Calculated properties

When triclinic MnSr4O5 (P-1) is calculated with r²SCAN+U, the density is 5.04 g/cm³ and the energy above competing phases is 71 meV/atom.

When GeO2 (rutile, P42/mnm) is measured, the band gap is 4.6 eV (single crystal, spectroscopic ellipsometry). When GeO2 (F222) is calculated with DFT (PBE), the calculated least direct gap is 3.47 eV.

We ran HSE06 hybrid DFT on monoclinic CaGa2Se4 (calcium selenogallate) (Cc) and found that its calculated band gap is 3.09 eV.

In experiments on AgLi (CsCl type, Pm-3m), the density is 5.99 g/cm³. We ran r2SCAN meta-GGA on hexagonal AgLi (P-6m2) and found that its density is 5.86 g/cm³, its cohesive energy is 2.34 eV/atom and its states at Fermi level is 0.306 per eV per atom.

When cubic PtV3 (Pm-3m) is calculated with DFT (PBE), the density is 10.28 g/cm³, the energy above competing phases is 193 meV/atom, the cohesive energy is 5.66 eV/atom and the states at Fermi level is 1.70 per eV per atom.

We ran r2SCAN meta-GGA on L21 InAu2La and found that its formation energy is -0.76 eV/atom.

When LiNbCoAl4 (P4/mmm) (no spin) is calculated with r2SCAN meta-GGA, the bulk modulus is 117 GPa.

When cubic AgCs (Pm-3m) is calculated with r2SCAN meta-GGA, the magnetic moment is 0.00 μB/atom.

When rhombohedral Tc2UB6 (R-3m) is calculated with r2SCAN meta-GGA (remark: the magnetic order is undecided), the magnetic moment is 0.00 μB/atom.

When rhombohedral MoMg3Li5O8F (R3) is calculated with r2SCAN meta-GGA, the formation energy is -2.57 eV/atom.

We ran r2SCAN meta-GGA on tetragonal AuTlTe2 (P4/mbm) and found that its calculated band gap is 0.00 eV.

When rhombohedral Pb2CaI6 (R-3) is calculated with vdW-DF-cx, the volume is 41.1 Å³/atom.

When RbZnScF6 (F-43m) is calculated with r2SCAN meta-GGA, the bulk modulus is 86 GPa.

We ran DFT (PBEsol) on orthorhombic MnHPO4·H2O (Ama2) and found that its density is 2.89 g/cm³.

We ran r²SCAN+rVV10 on orthorhombic Zn2CdLi3Sb3 (Imm2) and found that its formation energy is -0.43 eV/atom.

We ran r2SCAN meta-GGA on cubic Al2CoLi (Fm-3m) and found that its bulk modulus is 119 GPa.

When Mn3S4 (I41/amd) is calculated with r2SCAN meta-GGA, the calculated least direct gap is 0.15 eV.

When cubic IrNaK2F6 (Fm-3m) is calculated with G0W0 from r²SCAN, before the exciton, the calculated band gap by G0W0, before the exciton is 6.96 eV.

We ran r2SCAN meta-GGA on tetragonal VPb2O4 (I4/mmm) (remark: the magnetic order is undecided) and found that its largest atomic moment is 0.76 μB and its magnetisation is 0.00 T.

When orthorhombic CoReTa (Imma) is calculated with DFT (PBE), the density is 16.07 g/cm³, the energy above competing phases is 105 meV/atom, the cohesive energy is 7.19 eV/atom and the states at Fermi level is 0.77 per eV per atom.

When TiPt4InSi (P4/mmm) is calculated with r2SCAN meta-GGA, the bulk modulus is 201 GPa.

When triclinic PtBaF5 (P-1) is calculated with r2SCAN meta-GGA, the density is 6.42 g/cm³, the energy above competing phases is 64 meV/atom and the cohesive energy is 4.41 eV/atom.

When NaPbLuF6 (P-62c) is calculated with PBE0, the volume is 13.1 Å³/atom.

We ran r²SCAN+rVV10 on tetragonal BiMnCs (P4/nmm) and found that its formation energy is -0.40 eV/atom.